Calculated properties

Ag2 As2 Cu1 Fe1 O8 (P-4) was studied in r2SCAN meta-GGA, where its mean atomic volume equals 14.0 Å³/atom.

Cd3Zn2Te3Se2 (Cm) was studied in Stillinger-Weber (force field), where its mean atomic volume equals 29.1 Å³/atom.

Within SevenNet-0 (machine-learned potential), monoclinic KTlS (P2$_1$/m) is found to have a mean atomic volume of 34.6 Å³/atom.

zinc blende boron phosphide was studied in LAK, where its mean atomic volume equals 11.8 Å³/atom. As measured, BP (F-43m) has a volume of 11.68 Å³/atom (diffraction).

orthorhombic MoIr$_5$RhGa (Pmmm) was studied in HSE06 hybrid DFT, where its mean atomic volume equals 14.0 Å³/atom.

monoclinic ordered Cd$_{0.8}$Hg$_{0.2}$S$_{0.8}$Te$_{0.2}$ (Cm) was studied in r2SCAN meta-GGA, where its mean atomic volume equals 27.2 Å³/atom.

Within MACE-MPA-0 (machine-learned potential), orthorhombic Pd$_6$AuZn$_2$ (Fmmm) is found to have a mean atomic volume of 15.4 Å³/atom.

monoclinic RhPt$_8$Pd$_2$ (C2/m) was studied in PET-OMAD-S (machine-learned potential), where its mean atomic volume equals 14.7 Å³/atom.

monoclinic Hf$_3$C$_2$O (C2/m) was studied in r2SCAN meta-GGA, where its mean atomic volume equals 12.2 Å³/atom.

hexagonal YIr$_3$B$_2$ (P6/mmm) was studied in r2SCAN meta-GGA, where its mean atomic volume equals 13.4 Å³/atom. Experimentally, YIr3B2 (C2/m) has a volume of 13.18 Å³/atom (diffraction).

Within r2SCAN meta-GGA, Ca6Cu14MgZn2Ag (R3m) is found to have a mean atomic volume of 16.7 Å³/atom.

Co4RhNiAl6 (Imm2) was studied in DFT (PBEsol), where its mean atomic volume equals 11.7 Å³/atom.